Simulation summary

| Crystal | Space group | Case | Functional | Remark | Result | lab value |
|---|---|---|---|---|---|---|
| tetragonal CoPtAl₂ | P4/mmm | - | DFT-PBE | - | energy of formation -0.74 eV per atom | - |
| orthorhombic Si₂N₂O (disilicon dinitride oxide) | Cmc2₁ | +2% axial strain in the [100] direction | PET-OMat-S (machine-learned potential) | - | volume 12.3 Å³ per atom | unstrained Si2N2O (Cmc21): volume = 11.82 Å³/atom (diffraction) |
| hexagonal SiO₂ (silicon dioxide) | P6₂22 | -4.5% axial strain in the [11̄00] direction | non-SCC DFTB (tight binding) | - | energy relative to the unstrained cell 9.783 meV/atom; uniaxial stress, positive in tension -5.106 GPa | - |
| hexagonal ordered Cs₃SeI₀.₅Cl₀.₅ | P6̄m2 | - | DFT-PBE | - | energy of formation -1.22 eV per atom | - |
| galena (lead sulphide) | Fm3̄m | - | DFT-r2SCAN | - | hole mass (harmonic mean over directions) 0.142 m_e | hole mass = 0.1 m_e (approximate) |
| orthorhombic CoNiGeSi | Pmm2 | -0.75% axial strain in the [100] direction | DFT-PBEsol | - | lattice constant a 2.908 Å; lattice constant b 3.385 Å; lattice constant c 14.38 Å; density 7.680 g/cm³; mean distance to the nearest neighbour 2.343 Å; shortest distance from Ge to its first shell of neighbours 2.375 Å | - |
| moissanite-6H (carborundum) | - | biaxially strained by -1.6% in the (0001) plane | Vashishta (force field) | - | volume 10.1 Å³ per atom | unstrained SiC (6-layer polytype, P63mc): volume = 10.36 Å³/atom (diffraction) |
| bcc elemental iron | Im3̄m | - | LAK | doubtful | bulk modulus 152 GPa | bulk modulus = 160 GPa (bcc) |
| hexagonal ordered VW₀.₅Mo₀.₅Te₄ | P6̄m2 | - | r²SCAN+rVV10 | doubtful: it includes the strain energy of another functional's geometry | energy of formation -0.29 eV per atom | - |
| tetragonal RuPtIr₄Si₆ | I4̄2m | - | DFT-PBE | - | calculated band gap 0.00 eV | - |
| hexagonal CdZn₂O₃ | P6₃mc | +0.8% axial strain in the [0001] direction | HSE06@PBE | - | calculated band gap 1.63 eV | - |
| trigonal AlBN₂ | P3m1 | - | rVV10 | - | energy of formation -0.54 eV per atom | - |
| B2NSb | P3m1 | - | SevenNet-0 (machine-learned potential) | doubtful: it relaxed to a cell whose proportions differ from the given one's by over 8% | volume 11.3 Å³ per atom | - |
| SnGeSi4O12 | C2 | +2% biaxial strain in the (001) plane | HSE06@PBE | - | calculated band gap 5.48 eV | - |
| trigonal ordered In₀.₅Al₀.₅N | P3m1 | +2% axial strain in the [0001] direction | PET-OMat-S (machine-learned potential) | without LO-TO splitting | top optical phonon 673 cm⁻¹ | - |
| tetragonal VHf₂NbO₈ | I4̄ | keeping the AlHf₂NbO₈ lattice | DFT-r2SCAN | - | net moment 0.17 μB per atom | - |
| cubic CuIn | Pm3̄m | - | PBE+D3 | - | energy of formation 0.17 eV per atom | - |
| TiTaNbRu3 | Amm2 | - | DFT-PBEsol | - | volume 15.0 Å³ per atom | - |
| MnCoSSe | - | ultrathin sheet | DFT-PBEsol | - | density of states within about 0.2 eV of the Fermi level 0.690 states/eV per atom | - |
| rhombohedral AgCrSSe | R3m | +1% axial strain in the [0001] direction | DFT-PBEsol | - | net moment 0.75 μB per atom | - |
| trigonal LaScO₃ (lanthanum scandium oxide) | P3m1 | - | DFT-PBEsol | - | mean electron mass 1.01 electron masses | - |
| tetragonal Ba₃La₂S₆ | I4/mmm | - | DFT-r2SCAN | doubtful | mean electron mass 0.44 electron masses | - |
| trigonal TiSnS₄ | P3m1 | under an applied pressure of 0.5 GPa | PBE+D3(BJ) | - | hole mass (harmonic mean over directions) 0.704 m_e | - |
| trigonal AuCuSn₂ | P3̄m1 | +1.5% axial strain in the [11̄00] direction | DFT-PBE | - | energy relative to the unstrained cell 0.336 meV/atom; uniaxial stress, positive in tension 0.589 GPa | - |